Calculated properties

AgBaP (space group #109) by HSE => theoretical band gap 0.84 eV
InAu6Hf2 (space group #12) by r²SCAN => theoretical band gap 0.00 eV
FeBiSbO6 (space group #147) by HSE => theoretical band gap 1.10 eV
Sn2AgSeS3 (space group #166) by HSE => theoretical band gap 0.00 eV
CaSr2O3 (space group #164) by GW (G₀W₀@r2SCAN) => theoretical band gap 5.78 eV
Bi2Te2S (space group P21/m) by HSE => theoretical band gap 0.60 eV; vs lab value: Bi2Te2S (R-3m): band gap 0.22 eV (polycrystal, from the Seebeck coefficient against temperature)
YNb2Ni9 (space group R-3m) by r²SCAN => theoretical band gap 0.00 eV
Mg2HgSe3 (space group Cc) by HSE => theoretical band gap 2.20 eV